First-principles data

Ca2TiS4 (Cmmm) / DFT-r2SCAN / V/N 24 Å³/atom
Ni2SnGe (Pmmn) / DFT-r2SCAN / V/N 15 Å³/atom
NaFeSe2 (Pna21) / DFT-r2SCAN / V/N 26 Å³/atom
ordered Na0.5Li0.5AlTe2 (I4) / HSEsol / V/N 28 Å³/atom
cubic antiperovskite Ca3AsN / DFT-PBE / V/N 22 Å³/atom; vs measured: Ca3AsN (Pnma): volume 21.45 Å³/atom (diffraction)
La6Ga2As7 (R-3), non-spin-polarized / DFT-r2SCAN / V/N 28 Å³/atom
LaAg2 (Imma) / DFT-r2SCAN / V/N 24 Å³/atom
La13Sm3Mg4Cu4 (R3m) / DFT-PBEsol / V/N 29 Å³/atom
KBe2(BO3)F2 (R32) / DFT-PBEsol / V/N 12 Å³/atom; vs measured: volume 11.78 Å³/atom (diffraction)
CePrAl2O6 (R32) / DFT-PBE / V/N 11 Å³/atom
Ce3Si2 (P4/mbm) / DFT-r2SCAN / V/N 26 Å³/atom
ScRh4Si2 (P4_2/mnm) / DFT-PBE / V/N 15 Å³/atom
CrMoO4 (C2/m) / DFT-PBE / V/N 10 Å³/atom
LiGaGe (P6_3mc) / r2SCAN+rVV10 / V/N 17 Å³/atom; vs measured: volume 17.07 Å³/atom (diffraction)
Ti3PdAl2 (R-3m) / DFT-r2SCAN / V/N 16 Å³/atom
PbI2 (Pa-3) / r2SCAN+rVV10 / V/N 41 Å³/atom; vs measured: PbI2 (R-3m): volume 41.84 Å³/atom (diffraction)
LiMnTc2O6 (R3) / r2SCAN+U / V/N 10 Å³/atom
VPt2 (Cmcm) / DFT-PBEsol / V/N 14 Å³/atom; vs measured: VPt2 (Immm): volume 14.39 Å³/atom (diffraction)
BaCuF4 (Cmc2_1) / DFT-PBE / V/N 15 Å³/atom; vs measured: volume 14.46 Å³/atom (diffraction)
elpasolite Cs2NaLuF6 / r2SCAN+rVV10 / V/N 18 Å³/atom
Pb2CoTiO6 (I4mm) / r2SCAN+U / V/N 13 Å³/atom
RaSbI (Pnma) / vdW-DF3-opt2 / V/N 40 Å³/atom
Co7Pt (Fm-3m) / DFT-r2SCAN / V/N 12 Å³/atom
GaCrReO6 (P4_2nm) / r2SCAN+rVV10 / V/N 10 Å³/atom
YFe2Co (R-3m) / DFT-r2SCAN / V/N 15 Å³/atom
CsMnCrS2 (Cccm) / DFT-r2SCAN / V/N 24 Å³/atom
ScHfTi2N5 (Cm) / DFT-r2SCAN / V/N 12 Å³/atom
LiAlSi2O6 (I-4) / r2SCAN+D4 / V/N 12 Å³/atom; vs measured: LiAlSi2O6 (C2/c): volume 9.76 Å³/atom (298 K, diffraction)
Ca2(O2)3 (R-3c) / DFT-r2SCAN / V/N 12 Å³/atom
MnNiAs (Pnma) / DFT-r2SCAN / V/N 14 Å³/atom
barium chromate (I4_1/a), non-spin-polarized / r2SCAN+U / V/N 16 Å³/atom; vs measured: BaCrO4 (Pnma): volume 15.38 Å³/atom (diffraction)
K2HgCl6 (Fm-3m) / DFT-PBE / V/N 29 Å³/atom